Calculated properties

Experimentally, In4Au2Pr (Pnma) has a volume of 22.42 Å³/atom (293 K, diffraction). We ran DFT (r2SCAN) on In<sub>4</sub>Au<sub>2</sub>Pr (Pnma, No. 62) and found that its volume is 23.2 Å³ per atom.
When TaFeTe<sub>4</sub> (Pmn2<sub>1</sub>, No. 31) is calculated with r²SCAN+rVV10, the volume is 25.7 Å³ per atom.
Experimentally, CuSeO3 (P21/c) has a volume of 13.36 Å³/atom (diffraction). We ran DFT (r2SCAN) on CuSeO<sub>3</sub> (cupric selenite) (P2<sub>1</sub>/c, No. 14) and found that its volume is 13.5 Å³ per atom.
We ran r²SCAN+rVV10 on Dy<sub>4</sub>BIBr<sub>4</sub> (C2/m, No. 12) and found that its volume is 27.8 Å³ per atom.
When Mg<sub>4</sub>KAs<sub>3</sub> (R-3m, No. 166) is calculated with r²SCAN+rVV10, the volume is 24.8 Å³ per atom.
We ran DFT (r2SCAN) on GaAg<sub>2</sub>Y<sub>3</sub> (P-3m1, No. 164) and found that its volume is 23.6 Å³ per atom.
We ran DFT (r2SCAN) on Cu<sub>4</sub>PtCa<sub>2</sub>Ge<sub>3</sub> (P-4m2, No. 115) and found that its volume is 17.1 Å³ per atom.
When Ag5ZnSb (P4/mmm) is calculated with DFT (r2SCAN), the volume is 19.2 Å³ per atom.
When K3ReH6 (Fm-3m) is calculated with DFT (r2SCAN), the volume is 15.6 Å³ per atom.
When Cs3CePm3S8 (R-3m) is calculated with r²SCAN+rVV10, the volume is 32.1 Å³ per atom.
We ran DFT (r2SCAN) on MgLiNaGe (F-43m, No. 216) and found that its volume is 18.5 Å³ per atom.
We ran DFT (r2SCAN) on Ba4PtRe2O12 (C2/m) and found that its volume is 14.7 Å³ per atom.
Experimentally, Ba2BiSbO6 (R-3) has a volume of 15.66 Å³/atom (diffraction). When Ba2BiSbO6 (Pn-3) is calculated with DFT (r2SCAN), the volume is 15.8 Å³ per atom.
When NiCu<sub>2</sub>Tl<sub>3</sub>Br<sub>9</sub> (P-3m1, No. 164) is calculated with r²SCAN+U+rVV10, the volume is 26.1 Å³ per atom.
When SnAgLaSe<sub>3</sub> (Cmcm, No. 63) is calculated with r²SCAN+rVV10, the volume is 26.3 Å³ per atom.
We ran DFT (r2SCAN) on AlAu<sub>4</sub>Ba (C2/m, No. 12) and found that its volume is 23.0 Å³ per atom.
We ran DFT (r2SCAN) on Sc6InBi (P4/mmm) and found that its volume is 23.6 Å³ per atom.
When TiMn<sub>4</sub>S<sub>8</sub> (R-3m, No. 166) is calculated with DFT (r2SCAN), the volume is 18.6 Å³ per atom.
When SrCaAuN (Cmcm) is calculated with DFT (r2SCAN), the volume is 21.7 Å³ per atom.
When Au<sub>8</sub>MgGe<sub>2</sub> (C2/m, No. 12) is calculated with DFT (r2SCAN), the volume is 18.4 Å³ per atom.
We ran DFT (r2SCAN) on CuNiSi (P6<sub>3</sub>/mmc, No. 194) and found that its volume is 11.2 Å³ per atom.
Measurements on UO2(SeO4) (P21/c) find a volume of 15.43 Å³/atom (diffraction). When UO<sub>2</sub>(SeO<sub>4</sub>) (uranyl selenate) (P2<sub>1</sub>/c, No. 14) is calculated with DFT (r2SCAN), the volume is 15.7 Å³ per atom.
We ran r²SCAN+U+rVV10 on KAgMnCl4 (P21/m) and found that its volume is 25.5 Å³ per atom.
When Bi<sub>4</sub>Pt<sub>2</sub>Ba<sub>3</sub> (C2/m, No. 12) is calculated with r²SCAN+rVV10, the volume is 33.3 Å³ per atom.